Computed values

FeGaAl (space group I4mm) by r2SCAN meta-GGA -> largest atom-resolved magnetic moment 1.36 μB, μ_0M_s 0.00 T, unsigned degree of spin polarisation at E_F 0.00 %, energy change from FM to the most stable non-FM ordering -140 meV per magnetic atom
ScZrCoSi2 (space group C2/m) by r2SCAN meta-GGA (remark: the magnetic order is undecided) -> largest atom-resolved magnetic moment 0.63 μB, μ_0M_s 0.07 T, unsigned degree of spin polarisation at E_F 27 %, energy change from FM to the most stable non-FM ordering 0.0 meV per magnetic atom
Pd7Ag2 (space group P-31m, No. 162) by r2SCAN meta-GGA (remark: the magnetic order is undecided) -> largest atom-resolved magnetic moment 0.28 μB, μ_0M_s 0.15 T, unsigned degree of spin polarisation at E_F 39 %, energy change from FM to the most stable non-FM ordering 3 meV per magnetic atom
Co4Ni (space group I4/m, No. 87) by r2SCAN meta-GGA -> largest atom-resolved magnetic moment 1.97 μB, μ_0M_s 1.76 T, unsigned degree of spin polarisation at E_F 71 %, energy change from FM to the most stable non-FM ordering 137 meV per magnetic atom [experiment: Ni0.2Co0.8 (alloy, hcp, P63/mmc): saturation magnetisation 1.635 T]
Mn2Fe3Ga3 (space group Cmmm) by r2SCAN meta-GGA -> largest atom-resolved magnetic moment 3.08 μB, μ_0M_s 1.47 T, unsigned degree of spin polarisation at E_F 26 %, energy change from FM to the most stable non-FM ordering 59 meV per magnetic atom
Ba2InRuO6 (space group P-3m1, No. 164) by r2SCAN meta-GGA -> largest atom-resolved magnetic moment 1.59 μB, μ_0M_s 0.00 T, energy change from FM to the most stable non-FM ordering -22 meV per magnetic atom
Ba2CuS3 (space group Pnma, No. 62) by r2SCAN meta-GGA (remark: the magnetic order is undecided) -> largest atom-resolved magnetic moment 0.34 μB, μ_0M_s 0.00 T, unsigned degree of spin polarisation at E_F 0.00 %, energy change from FM to the most stable non-FM ordering -2 meV per magnetic atom
Fe2Ga3 (space group I4/mmm, No. 139) by r2SCAN meta-GGA -> largest atom-resolved magnetic moment 2.37 μB, μ_0M_s 0.00 T, unsigned degree of spin polarisation at E_F 0.00 %, energy change from FM to the most stable non-FM ordering -42.5 meV per magnetic atom
CuZnPdO4 (space group Imma) by r2SCAN meta-GGA -> largest atom-resolved magnetic moment 0.55 μB, μ_0M_s 0.00 T, energy change from FM to the most stable non-FM ordering -3 meV per magnetic atom
LiMn2O4 (space group I41/amd) by r2SCAN meta-GGA -> largest atom-resolved magnetic moment 2.83 μB, μ_0M_s 0.00 T, unsigned degree of spin polarisation at E_F 0.00 %, energy change from FM to the most stable non-FM ordering -83 meV per magnetic atom
MgV2O5 (space group Cmcm, No. 63) by r2SCAN meta-GGA -> largest atom-resolved magnetic moment 0.69 μB, μ_0M_s 0.00 T, energy change from FM to the most stable non-FM ordering -4.5 meV per magnetic atom
RbKMnCl4 (space group P21/m) by r2SCAN+U+rVV10 (remark: the magnetic order is undecided) -> largest atom-resolved magnetic moment 4.30 μB, μ_0M_s 0.00 T, energy change from FM to the most stable non-FM ordering 0.0 meV per magnetic atom
Mg2Zr3TiC2 (space group P3m1, No. 156) by r2SCAN meta-GGA (remark: the magnetic order is undecided) -> largest atom-resolved magnetic moment 0.04 μB, μ_0M_s 0.03 T, unsigned degree of spin polarisation at E_F 18 %
Zn3FeSn4P16O48 (space group P2) by r2SCAN meta-GGA (remark: the magnetic order is undecided) -> largest atom-resolved magnetic moment 3.43 μB, μ_0M_s 0.05 T, energy change from FM to the most stable non-FM ordering 0.0 meV per magnetic atom
scheelite-type EuMoO4 by r2SCAN+U -> largest atom-resolved magnetic moment 6.50 μB, μ_0M_s 0.99 T, unsigned degree of spin polarisation at E_F 100 %, energy change from FM to the most stable non-FM ordering 29 meV per magnetic atom
Fe4Ta2O9 (space group P-1, No. 2) by r2SCAN meta-GGA -> largest atom-resolved magnetic moment 3.43 μB, μ_0M_s 0.84 T
K2MnV2O7 (space group P-421m) by r2SCAN+U -> largest atom-resolved magnetic moment 4.01 μB, μ_0M_s 0.00 T, energy change from FM to the most stable non-FM ordering -1 meV per magnetic atom
Ca8La8Mn7Fe8HfO48 (space group P1, No. 1) by r2SCAN+U -> largest atom-resolved magnetic moment 3.92 μB, μ_0M_s 0.77 T, energy change from FM to the most stable non-FM ordering 6 meV per magnetic atom
Sr3MnTi2O9 (space group P-3m1) by r2SCAN+U -> largest atom-resolved magnetic moment 2.55 μB, μ_0M_s 0.00 T, energy change from FM to the most stable non-FM ordering -10 meV per magnetic atom
ErMn2Ge2 (space group I4/mmm) by vdW-DF-cx (remark: 4f moments left out) -> largest atom-resolved magnetic moment 2.05 μB, μ_0M_s 0.00 T, unsigned degree of spin polarisation at E_F 0.00 %, energy change from FM to the most stable non-FM ordering -17 meV per magnetic atom [experiment: ordered moment 7.7 μB (for Er)]
calcite-type FeBO3 (space group R-3c) by r2SCAN+U -> largest atom-resolved magnetic moment 4.05 μB, μ_0M_s 0.00 T, energy change from FM to the most stable non-FM ordering -111 meV per magnetic atom [experiment: ordered moment 4.7 μB (for Fe, at 77 K), saturation magnetisation 0.0115 T (300 K, weak ferromagnetic moment)]
MnB4 (space group Pnnm) by r2SCAN meta-GGA -> largest atom-resolved magnetic moment 0.74 μB, μ_0M_s 0.00 T, unsigned degree of spin polarisation at E_F 0.00 %, energy change from FM to the most stable non-FM ordering -15 meV per magnetic atom
Ir2MnSi (space group I4/mmm, No. 139) by r2SCAN meta-GGA -> largest atom-resolved magnetic moment 3.67 μB, μ_0M_s 0.00 T, unsigned degree of spin polarisation at E_F 0.00 %, energy change from FM to the most stable non-FM ordering -15 meV per magnetic atom
V2CrRe (space group Fm-3m) by r2SCAN meta-GGA -> largest atom-resolved magnetic moment 1.77 μB, μ_0M_s 0.12 T, unsigned degree of spin polarisation at E_F 44 %, energy change from FM to the most stable non-FM ordering -19 meV per magnetic atom